Formula & Space group & System & Method & Theoretical band gap Eg [eV] & lab value \\
\hline
In & Im-3m & initial structure: BCC & PBE & 0.00 & In (I4/mmm): band gap = 0 eV (a metal, no gap) \\